Ga-site Ge in ZB AsGa (with 12.5% germanium) was studied in DFT-r2SCAN, where its a-axis lattice constant equals 5.704 Å, its average distance from the dopant site to its 4 nearest neighbors equals 2.511 Å and its ΔV/V (per-atom volumes) equals 1.835 %.

Within DFT-r2SCAN, Nb-site Ta in trigonal NbSi2 (P3112, trigonal) (site fraction 1/9) is found to have an a-axis lattice constant of 4.791 Å, a lattice parameter c of 6.576 Å, an average distance from the dopant site to its 10 nearest neighbors of 2.706 Å and a ΔV/V (per-atom volumes) of -0.082 %.

Within DFT-r2SCAN, In-site Sn (site 5 of 5) in monoclinic As5In8P3 (P2, monoclinic) (with 6.25% tin) is found to have an a-axis lattice constant of 8.583 Å, a lattice parameter b of 6.052 Å, a lattice parameter c of 9.550 Å, an average distance from the dopant site to its 4 nearest neighbors of 2.668 Å and a ΔV/V (per-atom volumes) of 1.080 %.

Sn substituting for Al in GaAl (R-3m) (1 in 16) was studied in DFT-PBE, where its a-axis lattice constant equals 2.935 Å, its lattice parameter c equals 14.41 Å, its average distance from the dopant site to its 12 nearest neighbors equals 3.025 Å and its ΔV/V (per-atom volumes) equals 2.539 %.

trigonal Hf2N3Nb (P-3m1, trigonal) was studied in DFT-PBE, where its a-axis lattice constant equals 3.180 Å and its lattice parameter c equals 7.794 Å.

epsilon-MoO3 was studied in rev-vdW-DF2, where its a-axis lattice constant equals 3.902 Å, its lattice parameter b equals 3.703 Å and its lattice parameter c equals 7.260 Å. In the lab, MoO3 (P21/m) shows a = 3.954, b = 3.687, c = 7.095 Å (on the paper's own axes).

Within DFT-r2SCAN, Y-site Ca in tetragonal Ru2Si2Y (I4/mmm, tetragonal) (site fraction 1/5) is found to have an a-axis lattice constant of 4.172 Å, a lattice parameter c of 9.544 Å, an average distance from the dopant site to its 18 nearest neighbors of 3.231 Å and a ΔV/V (per-atom volumes) of 0.379 %.

A thin (100)-oriented layer of NiSi2Ti (~8 Å thick, indexed on the ordered crystal's axes) was studied in DFT-PBEsol, where its a-axis lattice constant equals 4.939 Å, its lattice parameter b equals 5.432 Å, its average nearest-neighbor distance equals 2.378 Å and its distance between the outermost atomic planes equals 5.944 Å.

orthorhombic Ca2O4Sn (Pbam, orthorhombic) was studied in DFT-PBEsol, where its a-axis lattice constant equals 5.727 Å, its lattice parameter b equals 9.663 Å, its lattice parameter c equals 3.266 Å, its mass per unit volume equals 4.830 g/cm^3, its average nearest-neighbor distance equals 2.157 Å and its shortest interatomic distance equals 2.040 Å. When it is measured, a = 5.75, b = 9.699, c = 3.266 Å (orthorhombic Pb2PtO4-type, powder XRD, on the paper's own axes).

argutite (GeO2) (with -0.5% equibiaxial strain applied parallel to (001)) was studied in DFT-PBEsol, where its a-axis lattice constant equals 4.405 Å and its lattice parameter c equals 2.896 Å. Measurements on unstrained GeO2 (rutile, P42/mnm) find a = 4.395, c = 2.859 Å.

Within DFT-PBEsol, Pt-site Ir (site 4 of 4) in orthorhombic Fe4Ni7Pt5 (Cmm2, orthorhombic) (with 10% iridium) is found to have an a-axis lattice constant of 7.220 Å, a lattice parameter b of 7.388 Å, a lattice parameter c of 7.355 Å, an average distance from the dopant site to its 12 nearest neighbors of 2.572 Å and a ΔV/V (per-atom volumes) of -0.309 %.

rhombohedral C3Nb2Ta2 (R3m, rhombohedral) was studied in DFT-PBEsol, where its a-axis lattice constant equals 3.110 Å and its lattice parameter c equals 30.52 Å.